{"formula": "GaTaO4", "sg": "I41md", "xc": "HSE06", "theoretical minimum vertical band gap [eV]": 4.072, "direction-averaged hole mass mh (harmonic mean) [m0]": 1.853}
{"formula": "AcLi2BS4", "sg": "I-42m", "xc": "r2SCAN+D3(BJ)-ATM", "theoretical minimum vertical band gap [eV]": 2.262}
{"formula": "ordered In0.5Ga0.5P (010)", "sg": "Cm", "case": "thickness t = 4.0 Å", "xc": "HISS", "theoretical minimum vertical band gap [eV]": 3.088, "experimental value": "bulk In0.5Ga0.5P (alloy, F-43m): band gap = 1.9 eV (295 K)"}
{"formula": "LaCaPTe (11-20)", "sg": "R3m", "case": "thickness t = 19.5 Å", "xc": "mBEEF", "theoretical minimum vertical band gap [eV]": 1.194}